When orthorhombic Mg2MnO3 (magnesium manganese oxide) (Immm, orthorhombic) is calculated with r2SCAN+U, the cell volume per atom is 10 Å³/atom.
We ran DFT (r2SCAN) on tetragonal Y2Ni2Au intermetallic (P4/mbm, tetragonal) and found that its cell volume per atom is 19 Å³/atom.
When orthorhombic YbRhB4 (ytterbium rhodium boride) (Pbam, orthorhombic) is calculated with DFT (r2SCAN), the cell volume per atom is 10 Å³/atom.
When LaPdGa (P-62m) is calculated with DFT (r2SCAN), the cell volume per atom is 22 Å³/atom.
When monoclinic K4PbSi2Se6 (C2, monoclinic) is calculated with r2SCAN+rVV10, the cell volume per atom is 29 Å³/atom.
We ran DFT (r2SCAN) on monoclinic Y3CoCu intermetallic (C2/m, monoclinic) and found that its cell volume per atom is 24 Å³/atom.
We ran DFT (r2SCAN) on La4Ni3Pd (Pmm2) and found that its cell volume per atom is 23 Å³/atom.
We ran DFT (r2SCAN) on Ag3S2Br2 (C2/m) and found that its cell volume per atom is 23 Å³/atom.
When BaCaAuSi3 (Fmmm) is calculated with DFT (r2SCAN), the cell volume per atom is 24 Å³/atom.
We ran DFT (r2SCAN) on monoclinic La8CoRu2 intermetallic (C2/m, monoclinic) and found that its cell volume per atom is 32 Å³/atom.
We ran r2SCAN+U on monoclinic Ni2MnPtO8 (nickel manganese platinum oxide) (P2/m, monoclinic) and found that its cell volume per atom is 10 Å³/atom.
We ran DFT (r2SCAN) on monoclinic LiSrPuO5 (lithium strontium plutonium oxide) (C2/c, monoclinic) and found that its cell volume per atom is 15 Å³/atom.
We ran DFT (r2SCAN) on monoclinic Y3Cu2Ag4 intermetallic (C2/m, monoclinic) and found that its cell volume per atom is 21 Å³/atom.
We ran r2SCAN+rVV10 on tetragonal RaCrAsO (P4/nmm, tetragonal) and found that its cell volume per atom is 24 Å³/atom.
When orthorhombic ordered V3Sn0.75Ge0.25 (Pmmm, orthorhombic) is calculated with DFT (r2SCAN), the cell volume per atom is 15 Å³/atom.
We ran DFT (r2SCAN) on tetragonal Zr2FePdBi2 intermetallic (I-42d, tetragonal) and found that its cell volume per atom is 21 Å³/atom.
When rhombohedral Ba3SeF3 (R-3, rhombohedral) is calculated with r2SCAN+rVV10, the cell volume per atom is 28 Å³/atom.
When C10H9FN2O4 (P-1) is calculated with r2SCAN+rVV10, the cell volume per atom is 9 Å³/atom.
When monoclinic Ta2IrPd6 intermetallic (C2/m, monoclinic) is calculated with DFT (r2SCAN), the cell volume per atom is 15 Å³/atom.
We ran DFT (r2SCAN) on orthorhombic CrTh2N3 (chromium thorium nitride) (Immm, orthorhombic) and found that its cell volume per atom is 15 Å³/atom.
In the lab, SrCu2(BO3)2 (I-42m) shows a volume of 12.21 Å³/atom (100 K, diffraction). When tetragonal SrCu2(BO3)2 (I-42m, tetragonal) is calculated with r2SCAN+U, the cell volume per atom is 12 Å³/atom.
We ran DFT (r2SCAN) on Hf4S (P2/c) and found that its cell volume per atom is 21 Å³/atom.
We ran DFT (r2SCAN) on hexagonal Zr3Co2Zn3 intermetallic (P-62m, hexagonal) and found that its cell volume per atom is 17 Å³/atom.
In experiments on Er3InN (Pm-3m), the volume is 21.25 Å³/atom (diffraction). We ran DFT (r2SCAN) on Er3InN (Pm-3m) and found that its cell volume per atom is 21 Å³/atom.
We ran DFT (r2SCAN) on hexagonal Ti4InSnN2 (titanium indium tin nitride) (P-6m2, hexagonal) and found that its cell volume per atom is 14 Å³/atom.
We ran DFT (r2SCAN) on tetragonal Sc12RuAl3 intermetallic (P4/mmm, tetragonal) and found that its cell volume per atom is 21 Å³/atom.
We ran DFT (r2SCAN) on orthorhombic BaLa2Ti3O10 (barium lanthanum titanium oxide) (Cmcm, orthorhombic) and found that its cell volume per atom is 13 Å³/atom.
We ran DFT (r2SCAN) on tetragonal Zr2PdGe2 (zirconium palladium germanide) (P4/mbm, tetragonal) and found that its cell volume per atom is 18 Å³/atom.
We ran DFT (r2SCAN) on orthorhombic Cu14AuGa intermetallic (Amm2, orthorhombic) and found that its cell volume per atom is 12 Å³/atom.
When CrOCl (Pmmn) is calculated with r2SCAN+U+rVV10, the cell volume per atom is 16 Å³/atom.
In the lab, KGa2Cl7 (Pna21) shows a volume of 28.30 Å³/atom (diffraction). We ran r2SCAN+rVV10 on orthorhombic KGa2Cl7 (potassium gallium chloride) (Pna2_1, orthorhombic) and found that its cell volume per atom is 27 Å³/atom.
We ran DFT (r2SCAN) on tetragonal Ag2HgO4 (silver mercury oxide) (I4_1/a, tetragonal) and found that its cell volume per atom is 13 Å³/atom.